{"compound": "Si2O(PO4)2", "space_group": "R-3m", "method": "r²SCAN", "volume per atom [Å^3/atom]": 13.8}
{"compound": "Pb2MgTeO6", "space_group": "R-3, no. 148", "method": "r2SCAN+rVV10", "volume per atom [Å^3/atom]": 12.6, "measured": "Pb2MgTeO6 (Fm-3m): volume 12.72 Å³/atom (diffraction)"}
{"compound": "NiRhGa3", "space_group": "P3m1, no. 156", "method": "PBE", "volume per atom [Å^3/atom]": 15.1}
{"compound": "PtTeS", "space_group": "P31c", "method": "r2SCAN+D4", "volume per atom [Å^3/atom]": 24.3}